## CaZn<sub>3</sub>O<sub>4</sub> in R3m, rhombohedral
DFT-r2SCAN results
volume: 13.1 Å³ per atom

## FePt in P4/nmm, tetragonal
PET-OMat-S (machine-learned potential) results
formation energy: -0.14 eV per atom
measured: FePt (P4/mmm): formation enthalpy -46 kJ/mol (high-temperature direct synthesis calorimetry)

## Ca<sub>4</sub>N<sub>2</sub>ClI in R-3m, rhombohedral, +1.2% biaxial strain parallel to (11-20)
DFT-PBEsol results
energy relative to the unstrained cell: 2.244 meV/atom
mean in-plane stress, positive in tension: 1.451 GPa

## Ca<sub>4</sub>Ir<sub>2</sub>Pt<sub>2</sub>C<sub>3</sub>N in Fmmm, orthorhombic, keeping the Sr<sub>4</sub>Ir<sub>2</sub>Pt<sub>2</sub>C<sub>3</sub>N lattice
DFT-r2SCAN results
density of states within about 0.4 eV of the Fermi level: 0.338 states/eV per atom

## LaYAgZn in F-43m, cubic
PET-OMat-S (machine-learned potential) results
longitudinal speed of sound in a polycrystal: 3.581 km/s
transverse speed of sound in a polycrystal: 1.813 km/s
elastic Debye temperature: 205.1 K

## CdHg<sub>3</sub>ZnS<sub>5</sub> in Imm2, orthorhombic, P = 2 GPa
Stillinger-Weber (force field) results
volume: 23.3 Å³ per atom

## MgZn<sub>3</sub>Se<sub>2</sub>Te<sub>2</sub> in Pm, monoclinic, keeping the CdZn<sub>3</sub>Se<sub>2</sub>Te<sub>2</sub> lattice
DFT-r2SCAN results
remark: without LO-TO splitting
highest zone-center phonon frequency: 272 cm⁻¹

## Ga<sub>3</sub>Al<sub>2</sub>As<sub>3</sub>P<sub>2</sub> in Cm, monoclinic
DFT-r2SCAN results
lowest optical phonon at the zone centre (negative if imaginary): 74.65 cm⁻¹

## Li<sub>4</sub>SrSb<sub>2</sub> in R-3m, rhombohedral
PET-MAD-S 1.6 (machine-learned potential) results
formation energy: -0.92 eV per atom

## Ga<sub>3</sub>AlBP<sub>5</sub> in R3m, rhombohedral
DFT-PBEsol results
formation energy: -0.29 eV per atom

## ScRhCu4 in F-43m, on the lattice of TiRhCu4
DFT-r2SCAN results
electron-phonon coupling constant λ: 0.263
electrons' mean free path at 300 K: 6.884 nm

## Pd<sub>2</sub>Ni<sub>4</sub>ZnCd<sub>5</sub> in I4/mmm, tetragonal
DFT-r2SCAN results
density of states within about 0.4 eV of the Fermi level: 0.406 states/eV per atom
highest zone-centre vibration of the computed cell: 229.5 cm⁻¹
energy of mixing from PdNi2Zn3 and PdNi2Cd3 in the P4/mmm structure: 10.70 meV/atom

## InGa4As4Sb in Cm
DFT-HSE06 results
hole mass (harmonic mean over directions): 0.105 m_e

## Rb2CuAgZn2Se4 in C2/m, -1.6% uniaxial strain along [100]
DFT-r2SCAN results
lowest optical phonon at the zone centre (negative if imaginary): 23.45 cm⁻¹
mean electronic relative permittivity: 5.042
long-wavelength refractive index (mean over directions): 2.245

## In4As3Sb in Pmm2
DFT-PBEsol results
remark: without LO-TO splitting
highest zone-center phonon frequency: 215 cm⁻¹

## CdHg<sub>2</sub>Zn<sub>2</sub>Se<sub>5</sub> in Imm2, orthorhombic
Stillinger-Weber (force field) results
volume: 25.8 Å³ per atom

## BiSeBr in P6<sub>3</sub>mc, hexagonal, (0001) in-plane biaxial strain of +2.25%, no out-of-plane cell relaxation
HSE06+D3 results
calculated band gap: 1.92 eV
measured: unstrained BiSeBr (Pnma): band gap 1.5 eV (experimental value quoted from Springer Materials)

## Ir<sub>2</sub>AuZn<sub>3</sub> in P4/mmm, tetragonal
DFT-PBEsol results
density of states within about 0.4 eV of the Fermi level: 0.398 states/eV per atom

## Zn<sub>2</sub>SiTe<sub>4</sub> in I-42m, tetragonal
DFT-r2SCAN results
remark: doubtful
hole mass (harmonic mean over directions): 1.021 m_e

## Nb<sub>2</sub>BP in P6<sub>3</sub>/mmc, hexagonal
DFT-PBEsol results
volume: 13.8 Å³ per atom

## Sc<sub>2</sub>Co<sub>3</sub>Ir in R-3m, rhombohedral
optB86b-vdW results
remark: doubtful: it includes the strain energy of another functional's geometry
formation energy: -0.54 eV per atom

## La<sub>4</sub>GeP in P4/mmm, tetragonal
PET-MAD-S 1.6 (machine-learned potential) results
lowest optical phonon at the zone centre (negative if imaginary): 37.40 cm⁻¹

## Ni<sub>2</sub>In<sub>3</sub> in P-3m1, trigonal, (11-20) in-plane biaxial strain of +2%, no out-of-plane cell relaxation
BLYP results
density of states within about 0.2 eV of the Fermi level: 0.344 states/eV per atom

## Pd<sub>4</sub>Ni in I4/mmm, tetragonal, +2% [110] uniaxial strain, lateral dimensions fixed
MEAM (force field) results
lowest optical phonon at the zone centre (negative if imaginary): 76.36 cm⁻¹

## InLa<sub>2</sub>Zn<sub>3</sub>Al<sub>4</sub> in P-4m2, tetragonal
PET-MAD-S 1.6 (machine-learned potential) results
lowest optical phonon at the zone centre (negative if imaginary): 65.48 cm⁻¹

## Ge<sub>3</sub>Ga<sub>3</sub>Sb<sub>3</sub>Se<sub>2</sub>S in P31m, trigonal
rVV10 results
calculated band gap: 0.15 eV

## Pb<sub>3</sub>Sn<sub>2</sub>Se<sub>2</sub>Te<sub>3</sub> in R3m, rhombohedral
optB88-vdW results
calculated band gap: 0.23 eV

## Zr3Sb in Pmmn
DFT-r2SCAN results
density: 7.407 g/cm³
mean distance to the nearest neighbour: 3.030 Å
lattice constant a: 5.151 Å
lattice constant b: 6.070 Å
lattice constant c: 5.671 Å
mean distance from the Sb site to its 12 nearest neighbours: 3.154 Å

## Sc2NiGa in P4/mmm
MACE-MPA-0 (machine-learned potential) results
formation energy: -0.56 eV per atom

## Nb<sub>2</sub>ZnC in P6<sub>3</sub>/mmc, hexagonal, -1% biaxial strain parallel to (10-10)
DFT-HSE06 results
calculated band gap: 0.00 eV

## Hf<sub>2</sub>TiSSe<sub>5</sub> in Cm, monoclinic
rVV10 results
lowest optical phonon at the zone centre (negative if imaginary): -93.68 cm⁻¹

## Sn<sub>3</sub>GeS<sub>6</sub>Se<sub>2</sub> in P3m1, trigonal
optB86b-vdW results
remark: doubtful: the smearing may have much effect on the result
calculated band gap: 0.31 eV